Calculated properties

Crystal; Space group; System; measured; Method; Result
SnSiO₄; Cmmm, No. 65; (100) plane strained biaxially by -0.8%; -; rigid-ion Morse (force field); mean atomic volume 10.0 Å³/atom
Pb₂FeNbO₆; P4/mmm, No. 123; (001) plane strained biaxially by +1.6%; unstrained PbFe0.5Nb0.5O3 (alloy, rhombohedral perovskite, R3): ordered moment = 0.8 μB (polycrystal, for Fe, 77 K, neutron diffraction); GGA-PBEsol; "electronic DOS in a window of about ±0.2 eV centered on the Fermi energy 0.348 states/eV per atom; spin polarization near the Fermi level -49.04 %; maximum atom-resolved spin moment 2.997 Bohr magnetons"
Al₂NP; R3m, No. 160; (0001) plane strained biaxially by +1.2%; -; PET-OMat-S+D3(BJ) (machine-learned potential); min. optical phonon freq. at Γ (imag. as negative) 151.2 1/cm
Al₆P₅As; P4̄m2, No. 115; -; -; SevenNet-0 (machine-learned potential); min. optical phonon freq. at Γ (imag. as negative) 71.51 1/cm
Al₃AsSb₂; P3m1, No. 156; strained +3% in shear between [0001] and [11̄00]; -; r2SCAN+rVV10; "strain energy 2.401 meV atom⁻¹; shearing stress 0.954 GPa"
CdCl2-type NiCl₂; -; -; volume = 20.31 Å³/atom (diffraction); rev-vdW-DF2; mean atomic volume 19.4 Å³/atom
SnS₂; Fd3̄m, No. 227; (001) plane strained biaxially by -0.5%; -; GGA-PBEsol; mean atomic volume 23.9 Å³/atom
fluorite CaF₂; -; -; -; GGA-PBEsol; min. optical phonon freq. at Γ (imag. as negative) 252.9 1/cm